Formula & Space group & System & Method & Remark & Highest zone-center phonon [cm-1] & lab value \\
\hline
tantalum monophosphide (TaP) & I41md & ε_biax = -1.6% in the (001) plane & vdW-DF2 & without LO-TO splitting & 386 & unstrained TaP (non-centrosymmetric body-centred tetragonal (NbAs type), I41md): highest zone-centre phonon 410.9 cm⁻¹ (single crystal, 300 K, polarized micro-Raman) \\
gamma′-tetracobalt nitride & - & -1% [111] uniaxial strain & DFT-r2SCAN & without LO-TO splitting & 666 & - \\
ordered Mg0.25Zn0.75Te & R3m & - & DFT-PBEsol & without LO-TO splitting & 281 & - \\
CuCdInS3 & Cm & - & DFT (LDA) & without LO-TO splitting & 342 & - \\
S5SeV3 & P3m1 & - & rVV10 & without LO-TO splitting & 401 & - \\
YZrF6 (yttrium zirconium fluoride) & Fm-3m & - & PET-OMAD-S (machine-learned potential) & without LO-TO splitting & 574 & - \\
Pt-Co-Al compound Pt2CoAl3 & P4/mmm & -0.75% [110] uniaxial strain & HISS & without LO-TO splitting & 408 & - \\
NbMoGe4 (niobium molybdenum germanide) & C2/m & - & DFT-r2SCAN & without LO-TO splitting & 249 & - \\